crystal	space group	system	lab value	method	remark	result
2H-SiC	P63mc	-1% uniaxial strain along [0001]	unstrained SiC (P63mc): volume = 10.34 Å³/atom (diffraction)	Vashishta (force field)	-	volume 10 Å³ per atom
Mg2PTe2	P63/mmc	-	-	PET-OMat-S (machine-learned potential)	doubtful: it includes the strain energy of another functional's geometry	formation energy -0.2 eV per atom
PbS2	I4/mcm, No. 140	+1% equibiaxial strain in (100)	-	AM05	doubtful: the gap is so narrow that the bands may be crossed or inverted	computed band gap 0.0 eV
TaSnPt2Se8	P2/m	-	-	PET-OMat-S (machine-learned potential)	doubtful: it includes the strain energy of another functional's geometry	formation energy -0.4 eV per atom
BaSbCl	Cc	+1% uniaxial strain along [010]	-	GLLB-SC	-	computed smallest direct gap 0.940 eV
TaMoSn2S8	Pmm2	+1% biaxial strain in the (010) plane, other dimensions held	-	PBE+D3(BJ)	-	density of states within about 0.4 eV of the Fermi level 0.401 states/eV per atom; energy relative to the unstrained cell 1.840 meV/atom; mean in-plane stress, positive in tension 1.502 GPa
NbIr	P4/mmm	-	volume = 15.66 Å³/atom (diffraction)	DFT-PBE	-	volume 16 Å³ per atom
CaCdAl	P-62m, No. 189	-	-	AM05	doubtful: it includes the strain energy of another functional's geometry	formation energy -0.2 eV per atom
Rb2CuCoF6	C2/m, No. 12	-	-	DFT-r2SCAN	-	net magnetic moment 0.4 μB per atom
K2SeBr6	Fm-3m, No. 225	pressure: 3 GPa	K2SeBr6 (Fm-3m) at ambient pressure: volume = 30.91 Å³/atom (diffraction)	MACE-MPA-0 (machine-learned potential)	-	volume 30 Å³ per atom
ordered CoGe0.25Si0.75	P21, No. 4	[100]–[010] shear strain: +6.75%	-	SevenNet-l3i5 (machine-learned potential)	-	energy relative to the unstrained cell 14.12 meV/atom; shear stress 5.861 GPa
Mg4VN4	P-43m, No. 215	-1.2% equibiaxial strain in (110)	-	DFT-PBEsol	-	density 3.160 g/cm³; mean distance to the nearest neighbour 2.030 Å; shortest distance from N to its first shell of neighbours 1.973 Å; longest distance from N to its first shell of neighbours 2.137 Å; strain normal to the (110) plane 0.861 %
WMn	R-3m, No. 166	-	-	DFT-PBEsol	not the ground state; doubtful: it includes the strain energy of another functional's geometry	formation energy 0.4 eV per atom
LaMnO3	Pm-3m	at 3 GPa	LaMnO3 (perovskite, Pnma) at ambient pressure: ordered moment = 3.9 μB (for Mn)	DFT-PBE	-	density of states within about 0.2 eV of the Fermi level 0.232 states/eV per atom; spin polarisation near the Fermi level -24.89 %; largest spin moment on one atom 2.949 μB
TiTaCo6	P4/mmm, No. 123	-	-	DFT-PBEsol	-	formation energy -0.3 eV per atom
ordered In0.5Ga0.25Al0.25Sb	P3m1, No. 156	-	-	PET-OMat-S (machine-learned potential)	-	bulk modulus 40 GPa
ordered MoS0.5SeTe0.5	P3m1, No. 156	pressure: 6 GPa	-	PET-OMAD-S+D3(BJ) (machine-learned potential)	-	lowest optical phonon at the zone centre (negative if imaginary) 47.69 cm⁻¹
Ti4CN3	R-3m	-0.75% biaxial strain in the (0001) plane	-	PET-OMAD-S (machine-learned potential)	-	energy relative to the unstrained cell 1.710 meV/atom; mean in-plane stress, positive in tension -3.902 GPa
ZrTiNbN3	Imm2, No. 44	+0.8% equibiaxial strain in (001)	-	DFT-PBE	-	lattice constant a 3.146 Å; lattice constant b 4.468 Å; lattice constant c 9.373 Å; density 6.907 g/cm³; mean distance to the nearest neighbour 2.184 Å; shortest distance from N to its first shell of neighbours 2.138 Å
NbSnS4	P-6m2	-	-	DFT (LDA)	-	density of states within about 0.2 eV of the Fermi level 0.527 states/eV per atom
Ru2CuNi	Pmmm	-	-	PET-OMat-S (machine-learned potential)	-	bulk modulus 226 GPa
famatinite-type Cu3AsSe4	-	+2% equibiaxial strain in (001)	-	DFT-r2SCAN	-	strain normal to the (001) plane -2.576 %
rocksalt ScAs	-	-	volume = 20.39 Å³/atom (diffraction)	DFT-PBEsol	-	volume 20 Å³ per atom
hcp Mg	P63/mmc, No. 194	(10-10) plane strained biaxially by +3%, remaining dimensions unchanged	-	DFT-PBEsol	-	mean distance to the nearest neighbour 3.211 Å; shortest distance from Mg to its first shell of neighbours 3.211 Å; longest distance from Mg to its first shell of neighbours 3.282 Å